Computed values

Crystal & Symmetry & Case & Theory & Volume [A^3/atom] & measured \\
\hline
PbAs2S4 & Pnma & -0.75% [001] uniaxial strain & GGA-PBE & 24 & unstrained PbAs2S4 (Pnma): volume 23.16 Å³/atom (diffraction) \\